{"compound": "CdCr2TiO6", "space_group": "R3", "method": "HSE06", "magnetization M [Bohr magnetons per atom]": 0.6}
{"compound": "MgZrCd", "space_group": "P4/nmm", "method": "PBEsol", "enthalpy of formation [eV/atom]": -0.1}
{"compound": "Ga₆P₂AsSb₃", "space_group": "P3m1", "method": "r2SCAN+D3(BJ)", "enthalpy of formation [eV/atom]": -0.3}
{"compound": "wurtzite GaP", "space_group": "P63mc", "method": "DD-RSH-CAM", "computed direct band gap [eV]": 2.186, "observed": "GaP (P63mc): band gap 2.19 eV (nanostructure, film, 10 K, photoluminescence excitation)"}